- InYO2 in Pmmm: SevenNet-0 (machine-learned potential) V/N 14.7 A^3/atom
- rhombohedral chromium(III) chloride in R-3, No. 148: rev-vdW-DF2 V/N 21.8 A^3/atom; vs lab value: CrCl3 (P3212): volume 22.60 Å³/atom (diffraction)
- FePd2Se2 in Ibam, No. 72, -2.4% uniaxial strain along [010]: DFT (PBEsol) V/N 15.2 A^3/atom
- Rb4ZnCdSiSn in Cm, No. 8: HSE06 hybrid DFT V/N 39.1 A^3/atom
- Ga4AlP5 in I-4m2, No. 119, at 3 GPa: CHGNet 0.3.0 (machine-learned potential) V/N 20.1 A^3/atom
- Mg3HfTi2Ag6 in Cmmm, No. 65: DFT (PBEsol) V/N 17.5 A^3/atom
- KRhSe2 in R-3m, No. 166: DFT (PBEsol) V/N 22.3 A^3/atom
- CrRh3 in Pm-3m, No. 221, +2% biaxial strain in the (001) plane: mBEEF (remark: doubtful) V/N 13.6 A^3/atom
- mercurous iodide in I4/mmm, No. 139, at 1 GPa: MACE-MPA-0+D3(BJ) (machine-learned potential) V/N 34.3 A^3/atom; vs lab value: HgI (I4/mmm) at ambient pressure: volume 34.92 Å³/atom (150 K, diffraction)
- wurtzite zinc oxide in P63mc, No. 186: r2SCAN meta-GGA V/N 11.9 A^3/atom; vs lab value: volume 11.90 Å³/atom (293 K, diffraction)
- GeHf6C6Sn in R3m, No. 160: SevenNet-0 (machine-learned potential) V/N 17.3 A^3/atom
- CaRuFeP2 in I-4m2, No. 119: MACE-MPA-0 (machine-learned potential) V/N 15.7 A^3/atom
- CdHgZn2S4 in I-42m, No. 121: DFT (PBEsol) V/N 22.0 A^3/atom
- Fe3CoPtNi7 in Pmmm, No. 47: SevenNet-0 (machine-learned potential) V/N 11.4 A^3/atom
- GePb8C3 in P3m1, No. 156: PET-OMAD-S (machine-learned potential) V/N 25.2 A^3/atom
- Nb6V in R-3, No. 148, +1.5% biaxial strain in the (0001) plane: DFT (PBEsol) V/N 17.0 A^3/atom
- SrSnF6 in R-3m, No. 166: DFT (PBEsol) V/N 13.8 A^3/atom
- TiWAl10 in P312, No. 149, +1% biaxial strain in the (0001) plane: DFT (PBEsol) V/N 15.8 A^3/atom
- lead tetrafluoride in C2/c, No. 15: r²SCAN+D3(BJ) V/N 12.5 A^3/atom; vs lab value: PbF4 (I4/mmm): volume 14.48 Å³/atom (diffraction)
- Ag2Cu5 in I4/mmm: r²SCAN+rVV10 V/N 12.9 A^3/atom
- C22H14 in P-1, at 2 GPa: HSE06+D3 V/N 8.3 A^3/atom; vs lab value: C22H14 (P-1) at ambient pressure: volume 9.94 Å³/atom (200 K, diffraction)
- C2H2N2S in Pnma, No. 62, at 2 GPa: rVV10 V/N 12.2 A^3/atom
- octahydridosilsesquioxane (Si2O3H2): HSE06+D3 V/N 12.8 A^3/atom; vs lab value: volume 12.79 Å³/atom (100 K, diffraction)
- Hg3Bi2S2Cl8 in C2/m, No. 12: SevenNet-l3i5+D3(BJ) (machine-learned potential) V/N 26.7 A^3/atom; vs lab value: volume 26.40 Å³/atom (293 K, diffraction)